With GW (G₀W₀@PBE), we obtain for InAlGa2O6 in R3 a computed minimum direct energy gap of 4.706 eV.

With HSE06@PBE, we obtain for Pb2Cd4Se3Te3 in P3m1 a computed minimum direct energy gap of 1.096 eV.

With r2SCAN+rVV10, we obtain for an atomically thin sheet of Ge2SeTe (uniaxial strain ε_yy = -1%, y in-plane and ⊥ shortest lattice vector) a computed minimum direct energy gap of 0.794 eV.

Calculations on PbAl2ZrO6 in R32 with PBE0@PBE yield a computed minimum direct energy gap of 5.198 eV.

With PBE0@PBE, we obtain for Na2TaNbO6 in Fm-3m a computed minimum direct energy gap of 4.469 eV.

Calculations on SnSSe in C2/m with HSE06@PBE yield a computed minimum direct energy gap of 1.760 eV.

Calculations on Y2InGaO6 in R3 (at 8 GPa) with PBE0@PBE yield a computed minimum direct energy gap of 5.567 eV.

With PBE, we obtain for CuAu-ordered InGaP2 in P-4m2 a computed minimum direct energy gap of 0.683 eV. In experiments on Ga0.5In0.5P (alloy, F-43m), the band gap is 1.9 eV (298 K, direct, random alloy (disordered Ga/In)).

Calculations on CdHfO3 in Cm with HSE06@PBE yield a computed minimum direct energy gap of 3.879 eV.

Calculations on rock salt barium telluride in Fm-3m with GW (G₀W₀@PBE) yield a computed minimum direct energy gap of 2.876 eV.

Calculations on HfTiO4 (hafnium titanate) in I-4m2 (+2% (001) biaxial strain) with GW (G₀W₀@PBE) yield a computed minimum direct energy gap of 4.146 eV.

Calculations on BAl3As4 in P-4m2 with GW (G₀W₀@PBE) yield a computed minimum direct energy gap of 1.517 eV.

With PBEsol, we obtain for KCaZrTaO6 in F-43m (at 4 GPa) a computed minimum direct energy gap of 2.729 eV.

Calculations on Mg2PBr in P3m1 with PBE+D3+SOC yield a computed minimum direct energy gap of 1.873 eV.

With r2SCAN, we obtain for GaAlO3 in R32 ((0001) in-plane biaxial strain of +1.5%, no out-of-plane cell relaxation) a computed minimum direct energy gap of 4.544 eV. When GaAlO3 (alloy, R-3c) is measured, the band gap is 6.45 eV (film, XPS energy-loss onset).

With HSE06, we obtain for Sr2TiSnO6 in P4/mmm a computed minimum direct energy gap of 3.791 eV.

With PBE0@PBE, we obtain for Mg2CdZnO4 in P4mm (under uniaxial strain of +1.6% in the [110] direction) a computed minimum direct energy gap of 4.337 eV.

Calculations on wurtzite AlN in P63mc with PBE yield a computed minimum direct energy gap of 4.003 eV. In experiments on AlN (P63mc), the band gap is 6.2 eV (2H, 300 K).

With LDA (VWN), we obtain for MgSnO2 in P4mm a computed minimum direct energy gap of 1.892 eV.

With GW (G₀W₀@LDA), we obtain for PbSnO3 (lead metastannate) in P4mm a computed minimum direct energy gap of 3.780 eV. Experiment gives PbSnO3 (Fd-3m) a band gap of 2.8 eV (powder, UV-vis diffuse reflectance).

Calculations on Cs2KInI6 in Fm-3m with GLLB-SC yield a computed minimum direct energy gap of 2.711 eV.

With GFN1-xTB (tight binding), we obtain for Ge2Si3 in C2/m (-2% (001) biaxial strain) (remark: doubtful: the gap is so narrow that the bands may be crossed or inverted) a computed minimum direct energy gap of 0.700 eV.

Calculations on AgLi3H8N4 in I-4 (-1.5% (001) biaxial strain) with HSE06@PBE yield a computed minimum direct energy gap of 3.575 eV.

With HSE06@PBE, we obtain for Cs2SeBr6 (cesium hexabromoselenate) in Fm-3m (-0.5% (001) biaxial strain) a computed minimum direct energy gap of 2.852 eV.